Calculated properties

With HSE06+SOC, we obtain for LiNaCl2 in R-3m (at 9 GPa) a calculated min. direct gap of 7.965 eV.
Calculations on SnGe in P63/mmc with LAK yield a ΔE_f of 0.43 eV/atom.
With hybrid DFT (HSE06), we obtain for wurtzite indium phosphide in P6_3mc a calculated E_gap of 1.33 eV. In the lab, InP (P63mc) shows a band gap of 1.42 eV (nanostructure, 300 K, photoluminescence).
With r2SCAN+rVV10, we obtain for Mo2SeTe3 in P3m1 (+2% uniaxial strain along [11-20]) a V/N of 24.6 Å³ per atom.
Calculations on Hf2PdPtGeSi in Pmm2 with PBE0 yield a calculated E_gap of 1.63 eV.
With PET-OMat-S (machine-learned potential), we obtain for an atomically thin sheet of molybdenum ditelluride (MoTe2) (biaxial in-plane strain ε = +3.6%) a lowest optical phonon frequency at Γ (imaginary shown as negative) of 110.9 1/cm.
Calculations on trigonal AlSc2Ga3N6 in P3m1 (+2% [0001] uniaxial strain) with DFT (PBEsol) yield a mean strain normal to the load axis of -0.302 %.
With PBE0, we obtain for orthorhombic Sn2CSi5 in Cmm2 (-2.25% [010] uniaxial strain) (remark: doubtful: the k-points may have missed a band edge, or a crossing of bands) a calculated min. direct gap of 0.385 eV.
With DFT (PBE), we obtain for a sheet of Mo3S5Te a conduction-band effective mass of 0.49 mₑ.
With rVV10, we obtain for rhombohedral GeHfN2 in R-3m (remark: without LO-TO splitting) a maximum zone-center phonon frequency (no LO-TO splitting) of 553 1/cm.
Calculations on monoclinic Cs3Bi7Se12 in Cm (+1% [100] uniaxial strain) with DFT (PBEsol) yield a hole conductivity effective mass (directional harmonic mean) of 0.318 mₑ, an E(ε) − E(0) of 0.332 meV per atom and a stress along the uniaxial loading direction (positive for tension) of 0.338 GPa.
Calculations on trigonal CuZnO2 in P3m1 with DFT (PBE) yield a lowest optical phonon frequency at Γ (imaginary shown as negative) of 81.31 1/cm.
With DFT (PBE), we obtain for orthorhombic LiCaAlAs2 in Pmmm a ΔE_f of -0.27 eV/atom.
Calculations on tetragonal SrMn2BiO6 in I4mm (ferromagnetic) with DFT-LDA yield a N(E) within ~0.2 eV of E_F of 0.221 states/eV per atom, a spin polarisation near the Fermi level of 16.93 % and a largest local spin magnetic moment μ_spin of 2.617 μB.
Calculations on rhombohedral ordered ZnSe0.5Te0.5 in R3m with PET-OMat-S+D3(BJ) (machine-learned potential) yield an energy difference ΔE with respect to the P-4m2 phase of 5.69 meV per atom.
With DFT (PBEsol), we obtain for Pb7Bi4Se13 in C2/m (+0.5% uniaxial strain along [100]) a V/N of 28.6 Å³ per atom. Experiment gives unstrained Pb7Bi4Se13 (C2/m) a volume of 28.80 Å³/atom (300 K, diffraction).
With DFT (PBEsol), we obtain for Zr3Ge3N8 in R3 a hole conductivity effective mass (directional harmonic mean) of 1.415 mₑ.
With DFT (PBEsol), we obtain for tetragonal In2Fe2CSe in P4mm ((001)-plane biaxial strain: +0.8%) a lattice parameter along the a axis of 3.599 angstrom, a lattice parameter c of 8.075 angstrom, a ρ of 6.862 g/cm³, a mean nearest-neighbour distance of 2.333 angstrom, a shortest bond length from In to its first coordination sphere of 2.809 angstrom and a d_max from In to its first coordination shell of 3.700 angstrom.
Calculations on tetragonal ordered Ge0.5Si0.5S2 in I-4 with PBE+D3 yield a V/N of 23.0 Å³ per atom.
With DFT (PBEsol), we obtain for tetragonal ordered SrZr0.5Ti0.5O3 in P4/mmm (remark: doubtful: it includes the strain energy of another functional's geometry) a ΔE_f of -3.30 eV/atom.
Calculations on BaCaF2Cl2 in P4mm with SevenNet-0 (machine-learned potential) yield a C44 of 10.30 GPa, a ν_H of 0.348, a longitudinal wave velocity of the polycrystalline aggregate of 4.157 km s⁻¹, a polycrystalline transverse sound velocity of 2.009 km s⁻¹ and a θ_D^el of 244.2 K.
With DFT (PBEsol), we obtain for orthorhombic Hf3N2O3 in Cmcm (-0.75% [100] uniaxial strain) a d_max from O to its first coordination shell of 2.304 angstrom and a mean strain normal to the load axis of 0.258 %.
Calculations on cubic tetranickel nitride (Ni4N) in P-43m ((001)-plane biaxial strain: +1%) with DFT-LDA yield a V/N of 10.0 Å³ per atom.
With DFT (PBE), we obtain for an atomically thin sheet of ordered MoSe0.5S1.5 (uniaxial ε = +1.6% along the shortest lattice translation) (remark: doubtful) a hole conductivity effective mass (directional harmonic mean) of 2.940 mₑ.
Calculations on rhombohedral TiCrC2 in R-3m ((0001)-plane biaxial strain: -1.6%) with DFT (PBEsol) yield a N(E) within ~0.2 eV of E_F of 0.422 states/eV per atom, an average electron speed at the Fermi level of 3.088 10⁵ m/s, an E(ε) − E(0) of 9.398 meV per atom and a mean in-plane stress σ_∥ (positive = tensile) of -10.84 GPa.
With PET-OMat-S (machine-learned potential), we obtain for C15 LaNi2 in Fd-3m (+1% biaxial strain in the (110) plane, other dimensions held) an E(ε) − E(0) of 2.171 meV per atom and a mean in-plane stress σ_∥ (positive = tensile) of 2.091 GPa.
With HSE06@PBE, we obtain for monoclinic ordered BaSi0.5Ge0.5F6 in C2/m a calculated min. direct gap of 8.534 eV.
With DFT (PBEsol), we obtain for TiPdGe in P-62m (-2% biaxial strain in the (0001) plane) a lattice parameter along the a axis of 6.427 angstrom, a lattice parameter c of 3.779 angstrom, a ρ of 8.363 g/cm³, a mean nearest-neighbour distance of 2.521 angstrom, a shortest bond length from Ti to its first coordination sphere of 2.678 angstrom and a d_max from Ti to its first coordination shell of 3.007 angstrom. Experiment gives unstrained TiPdGe (P-62m) a = 6.603, c = 3.7 Å (293 K, diffraction).
Calculations on wurtzite aluminum antimonide with DFT (PBEsol) yield a lowest optical phonon frequency at Γ (imaginary shown as negative) of 44.33 1/cm.
Calculations on hexagonal lanthanum oxide ((0001)-plane biaxial strain: +0.8%) with PET-OMAD-S (machine-learned potential) (remark: doubtful: it relaxed to a cell whose proportions differ from the given one's by over 8%) yield an E(ε) − E(0) of 2.313 meV per atom and a mean in-plane stress σ_∥ (positive = tensile) of 2.734 GPa.
Calculations on GeSiCSn in Pmm2 with AM05 yield a V/N of 18.0 Å³ per atom.
With DFT (r2SCAN), we obtain for monoclinic TaW3Ag in Cm (-2% [001] uniaxial strain) a V/N of 16.4 Å³ per atom.